Computed values

CaBiS3 (space group C2/m) was studied in DFT-PBEsol, where its volume equals 26.3 A^3/atom.

Within DFT-PBEsol, KNdTe2 (space group R-3m) is found to have a volume of 36.3 A^3/atom. When it is measured, the volume is 36.97 Å³/atom (diffraction).

Ba2SrCaS4 (space group P2/m) (+2.25% uniaxial strain along [100]) was studied in DFT-PBEsol (remark: without LO-TO splitting), where its maximum zone-center phonon frequency (no LO-TO splitting) equals 245 cm⁻¹.

Within DFT-r2SCAN, Li2AgAuZrS4 (space group I222) is found to have a volume of 22.1 A^3/atom.

Ca₂Os₂Ge₂C (space group C2/m) was studied in DFT-PBEsol, where its volume equals 17.8 A^3/atom.

SrMo₂Ge₂C (space group P4/mmm) was studied in BEEF-vdW, where its volume equals 17.6 A^3/atom.

Within DFT-PBEsol, CdRuPdIn (space group F-43m) (remark: without LO-TO splitting) is found to have a maximum zone-center phonon frequency (no LO-TO splitting) of 187 cm⁻¹.

Within DFT-PBEsol, MgCd₂ZnTe₄ (space group Pmm2) is found to have a hole effective mass (harmonic mean over directions) of 0.220 m₀, a Voigt–Reuss–Hill shear modulus of 15.10 GPa, a Hill-averaged Young's modulus of 40.43 GPa, a Voigt-Reuss-Hill Poisson ratio ν_VRH of 0.339 and a longitudinal wave speed c_L in a polycrystal of 3.417 km s⁻¹.

CaCuSn (space group P4/nmm) was studied in HISS, where its volume equals 23.6 A^3/atom.

Within SCAN+rVV10, CuIn₂PSe₂ (space group I-4m2) is found to have a volume of 24.5 A^3/atom.

Ba4H4At3Br (space group I4mm) was studied in DFT-r2SCAN, where its density ρ equals 5.814 g/cm³, its mean distance to the closest neighbouring atom equals 2.988 Å, its length of lattice vector a equals 6.675 Å, its c-axis length equals 16.20 Å and its mean distance d_avg of the 9 nearest atoms from the Br site equals 3.441 Å.

Within DFT-HSE06, β-magnesium silver antimonide (space group P4/nmm) (biaxially strained by +1.5% in the (100) plane) is found to have a lowest Γ-point phonon frequency excluding acoustic modes (imaginary reported as negative) of 41.30 cm⁻¹.